BiSbAlS4Br in Cm / r2SCAN+D3(BJ) / E_form: -0.8 eV atom⁻¹
BaPdZn2Ga in Imm2, no. 44, at 2 GPa / PBEsol / mean atomic volume: 20 Å³ per atom
Sr2HfS4 in Pbam / PBEsol / mean atomic volume: 24 Å³ per atom
Ba3Fe2PbO9 in P-3m1, no. 164 / PET-OMat-S (machine-learned potential) (remark: not the ground state; without LO-TO splitting) / highest optical phonon frequency at Γ: 582 1/cm
CaCuBN in P4/nmm / PBEsol / mass per unit volume: 4.451 g/cm3 / avg. NN distance rNN: 1.837 angstrom / unit-cell edge length a: 3.499 angstrom / cell parameter along the c axis: 7.829 angstrom / average distance from the Cu site to its 4 nearest neighbors: 2.216 angstrom
Ti3InO in Cmmm, no. 65 / HSE06 / DOS within ~0.2 eV of EF: 0.442 states/eV per atom
Ni3In in Pm-3m, +2% uniaxial strain along [110] / r²SCAN (remark: without LO-TO splitting) / highest optical phonon frequency at Γ: 255 1/cm
Ni2Sn in Fd-3m, no. 227 / HSE06 (remark: without LO-TO splitting) / highest optical phonon frequency at Γ: 340 1/cm
ordered Sc0.5In0.5N in R-3m, no. 166, at 4 GPa / PBEsol / unit-cell edge length a: 3.226 angstrom / cell parameter along the c axis: 15.43 angstrom / mass per unit volume: 6.727 g/cm3 / avg. NN distance rNN: 2.245 angstrom / minimum first-shell coordination distance d_min of N: 2.227 angstrom / largest N–ligand distance in the first coordination shell: 2.301 angstrom
ordered Mn2RuAl1.5Ga1.5 in I4/mmm, no. 139 / r²SCAN (remark: doubtful: the cell and its end members may not have kept one structure) / mixing enthalpy with respect to P4/mmm Mn2RuAl3 and P4/mmm Mn2RuGa3: 6.329 meV atom⁻¹
Zn3CdO2S2 in C2 / r²SCAN (remark: without LO-TO splitting) / highest optical phonon frequency at Γ: 474 1/cm
clinobisvanite (VBiO4) / HSE06 (remark: without LO-TO splitting) / highest optical phonon frequency at Γ: 857 1/cm; vs experiment: highest zone-centre phonon 826 cm⁻¹ (monoclinic scheelite (clinobisvanite), powder, Raman spectroscopy)
ordered In0.25Al0.75N in Amm2, no. 38, -2.4% strain applied along the [100] axis / PBEsol / mean atomic volume: 12 Å³ per atom
Ba4Au in Pm-3m, no. 221 / PBEsol / Drude plasma energy ħω_p averaged over directions: 1.966 eV / product of resistivity and electron mean free path, averaged over directions: 50.17 10⁻¹⁶ Ω m² / VRH Poisson's ratio: 0.274 / isotropic aggregate VP: 2.438 km/s / polycrystalline transverse sound velocity: 1.360 km/s / Debye temperature from elastic constants: 120.3 K
ScB4N5 in I-4m2, no. 119 / GFN1-xTB (tight binding) / mean atomic volume: 7 Å³ per atom
ordered Mg0.5Cd0.5S0.5Se0.5 in P3m1, no. 156, at 3 GPa / AM05 / electron effective mass: 0.17 mₑ